DFT results

## IrSF (P3m1)
LDA results
lowest optical phonon at the zone centre (negative if imaginary): 252.1 cm⁻¹

## Hf1 S1 Se1 (P-3m1, trigonal), 2/2 superlattice
LDA+SOC results
computed band gap: 0.4 eV

## full-Heusler MnCo2Al, under biaxial strain of +1.6% in the (001) plane, other dimensions fixed
WC results
computed band gap: 0.0 eV

## C4 V3 (Immm, orthorhombic)
HSE06 results
remark: doubtful: the cell's symmetry or starting geometry may have kept it from a lower structure
formation energy: 0.3 eV/atom

## W2TaB2 (P4/mbm)
PBEsol results
lowest optical phonon at the zone centre (negative if imaginary): 97.32 cm⁻¹
resistivity from phonons at 300 K (in the basal plane): 27.15 μΩ cm
resistivity from phonons at 300 K (along c): 43.57 μΩ cm
electron-phonon coupling constant λ: 0.867
electrons' mean free path at 300 K: 3.681 nm

## Au3 B1 Mg1 (Amm2, orthorhombic)
r2SCAN results
density: 12.55 g/cm³
mean distance to the nearest neighbour: 2.286 Å
lattice constant a: 3.536 Å
lattice constant b: 5.577 Å
lattice constant c: 8.400 Å
mean distance from the Au site to its first shell of neighbours: 2.235 Å

## Cs1 Na1 S1 (P4_2/mmc, tetragonal)
GAM results
volume: 39 Å³/atom
measured: Cs1 Na1 S1 (P4/nmm): volume = 30.43 Å³/atom (diffraction)

## Ag2 As1 O6 Ta1 (P-1, triclinic)
SevenNet-l3i5 (machine-learned potential) results
shear modulus (Hill average): 19.38 GPa
Young's modulus (Hill average): 52.07 GPa
Poisson's ratio (Hill average): 0.344
longitudinal speed of sound in a polycrystal: 3.633 km/s
transverse speed of sound in a polycrystal: 1.772 km/s
elastic Debye temperature: 238.9 K

## Ca2 Ni1 Pd1 Zn1 (Imm2, orthorhombic), at 10 GPa
r2SCAN results
volume: 18 Å³/atom

## Ag2B2TeS2Se (C2), +2.4% biaxial strain in the (001) plane
PBEsol results
remark: without LO-TO splitting
highest zone-center phonon frequency: 639 cm-1

## Mo2 Sb1 Ti1 (Ama2, orthorhombic)
r2SCAN results
formation energy: -0.3 eV/atom

## Cs1 Se1 Te1 Y1 (R3m, rhombohedral)
r2SCAN+D3(BJ)-ATM+SOC results
formation energy: -1.9 eV/atom

## Al1 Sn3 Ta2 (Fmm2, orthorhombic)
PBEsol results
transverse speed of sound in a polycrystal: 2.255 km/s
elastic Debye temperature: 268.8 K

## In3GaS4Te2 (Cm)
PBEsol results
mean electron effective mass: 0.21 m_e

## Pb1 S1 Se1 Sr1 (P4/mmm, tetragonal)
HSE06 results
computed smallest direct gap: 1.408 eV

## Ca1 Fe4 Mg1 O6 (C2/m, monoclinic)
PBEsol results
remark: doubtful: the cell and its end members may not have kept one structure
energy of mixing from MgFe2O3 and CaFe2O3 in the Immm structure: 4.558 meV/atom

## Au1 Ni5 (P4/mmm, tetragonal)
BEEF-vdW results
elastic constant C13: 144.4 GPa
elastic constant C33: 180.5 GPa
elastic constant C44: 90.31 GPa
largest spin moment on one atom: 0.662 μB
Poisson's ratio (Hill average): 0.340
longitudinal speed of sound in a polycrystal: 4.679 km/s

## Ba1 Nb1 O6 Sc1 Sr1 (Cm, monoclinic), under biaxial strain of +1% in the (001) plane, other dimensions fixed
PBEsol results
energy relative to the unstrained cell: 3.005 meV/atom
mean in-plane stress, positive in tension: 3.532 GPa

## P1 Ru1 Ta1 (F-43m, cubic)
PBEsol results
hole mass (harmonic mean over directions): 0.626 m_e
shear modulus (Hill average): 71.64 GPa
Young's modulus (Hill average): 194.2 GPa
elastic constant C11: 291.3 GPa
elastic constant C12: 190.3 GPa

## ordered Cd0.75Zn0.25S (P-43m, cubic), at 1.5 GPa
WC results
volume: 23 Å³/atom

## Ag1 Na1 Rb2 Se4 Ti1 (C222, orthorhombic)
DD-r2SCANH results
computed band gap: 3.2 eV

## Au1 Ta1 (P4/nmm, tetragonal), 4/4 superlattice
HSE06 results
computed band gap: 0.0 eV

## Ag1 Li1 S1 (Cmme, orthorhombic)
PET-OMat-S+D3(BJ) (machine-learned potential) results
remark: without LO-TO splitting
highest zone-center phonon frequency: 418 cm-1

## ordered AlSb0.25As0.75 (P-43m, cubic)
revTPSS results
volume: 25 Å³/atom